Computed values

compound & symmetry & case & theory & remark & result & experiment \\
\hline
Ba3Ti2SnO9 & Cmmm & +2.4% uniaxial strain along [100] & HSE03 & - & calculated minimum direct band gap 3.531 eV & - \\
Sc$_3$In$_2$Al$_3$N$_8$ & C2/m & ordered, space group C2/m, 67% unlike pairs & DFT (PBEsol) & - & volume 10.6 Å³ per atom & - \\
ordered W$_{0.75}$Mo$_{0.25}$Se$_2$ & P$\bar{6}$m2 & -3% (0001) biaxial strain, out-of-plane dimension fixed & PBE+D3(BJ) & - & strain energy 28.52 meV per atom; avg. in-plane stress (+ = tension) -8.079 GPa & - \\
ordered Hf$_{0.5}$Zr$_{0.5}$O & P321 & - & DFT (PBE) & - & electronic DOS in a window of about ±0.4 eV centered on the Fermi energy 0.065 states/eV per atom & - \\
CrNbO$_4$ & Cmmm & AFM stacking of FM (001) layers & HSE06 hybrid DFT & - & calculated band gap 2.34 eV & CrNbO4 (alloy, P42/mnm): band gap 2.39 eV (UV-vis diffuse reflectance) \\
KPb2AsF2 & P-6m2 & at 2 GPa & DFT (PBEsol) & - & volume 21.9 Å³ per atom & - \\
Bi$_2$RuTiO$_6$ & R$\bar{3}$ & - & DFT (PBEsol) & - & volume 11.8 Å³ per atom & - \\
Li$_3$Zn & Fm$\bar{3}$m & - & PW91 & - & bulk modulus B 24 GPa & - \\
Ti$_3$W$_3$Al$_2$C$_4$ & P3m1 & - & PET-OMat-S (machine-learned potential) & - & formation energy per atom -0.52 eV atom⁻¹ & - \\
Ta$_2$Nb$_5$C$_7$ & C2/m & - & DFT (PBEsol) & - & volume 11.0 Å³ per atom & - \\
Nb$_3$WO$_8$ & P2/m & - & DFT (PBE) & - & volume 11.8 Å³ per atom & - \\
NiO & P4$_2$/mmc & under uniaxial strain of +2% in the [100] direction & DFT-LDA & without LO-TO splitting & top zone-centre optical mode 698 cm-1 & unstrained NiO (R-3m): highest zone-centre phonon 398.6 cm⁻¹ (295 K, infrared reflectivity) \\
TaTi$_4$C$_5$ & I4/mmm & (100)-plane biaxial strain: +1.6% & PET-MAD-S 1.6 (machine-learned potential) & - & volume 10.7 Å³ per atom & - \\
Ti$_4$InAlC$_2$ & P$\bar{6}$m2 & - & PET-OMAD-S (machine-learned potential) & without LO-TO splitting & top zone-centre optical mode 657 cm-1 & - \\
HfZrSnO6 & P3m1, trigonal & - & DFT (PBE) & - & CBM effective mass 0.67 m0 & - \\
MoS3 & - & sheet, +0.75% uniaxial strain along a shortest lattice vector & DFT (PBE) & - & 2D uniaxial stress σ (positive in tension) 0.289 N/m & - \\